Computed values

PBEsol predicts that MoCrIr6 [P4/mmm] has a volume per atom of 13.9 Å³/atom.
PBEsol predicts that MgHgZn2Te4 [Aem2] has a volume per atom of 30.8 Å³/atom.
PET-OMat-S (machine-learned potential) predicts that TiRu5Al4 [P4/mmm] (at 2.5 GPa) has a volume per atom of 13.6 Å³/atom.
EAM (force field) predicts that Ta4Mo3 [C2/m] (under biaxial strain of +0.5% in the (001) plane) has a volume per atom of 17.0 Å³/atom.
PET-OMat-S (machine-learned potential) gives FeCoNi3 [R3m] (at 16 GPa) a volume per atom of 9.9 Å³/atom.
r2SCAN+rVV10 gives δ-Ni2Si (ε_[010] = -1%, uniaxial) a volume per atom of 10.5 Å³/atom. Measurements on unstrained Ni2Si (Pnma) find a volume of 10.87 Å³/atom (diffraction).
PBEsol gives Tl3SeO4F [I4/mcm] (+1.2% uniaxial strain along [001]) a volume per atom of 18.4 Å³/atom.
r2SCAN predicts that ZrAuCuIn [F-43m] has a volume per atom of 18.0 Å³/atom.
PBEsol gives GaAl4N2Sb3 [R3m] a volume per atom of 21.0 Å³/atom.
HSE06 predicts that Mg4Zn2STe5 [P3m1] has a volume per atom of 23.9 Å³/atom.
PBEsol predicts that MgV2S4 [Fd-3m] (all spins aligned parallel) has a volume per atom of 18.5 Å³/atom.
MACE-MPA-0 (machine-learned potential) predicts that IrAgCu2Al4 [P3m1] has a volume per atom of 15.3 Å³/atom.
r2SCAN gives PuCl3 [P63/mmc] a volume per atom of 23.3 Å³/atom. In experiments on PuCl3 (P63/m), the volume is 24.99 Å³/atom (diffraction).
PET-MAD-S 1.6 (machine-learned potential) predicts that YF3 [P63/mmc] has a volume per atom of 11.6 Å³/atom. In the lab, YF3 (Pnma) shows a volume of 11.95 Å³/atom (diffraction).
SevenNet-0 (machine-learned potential) predicts that CaNi3CuB [P6/mmm] has a volume per atom of 13.0 Å³/atom.
r2SCAN predicts that Pb2Ti4O9F2 [C2/m] has a volume per atom of 12.5 Å³/atom.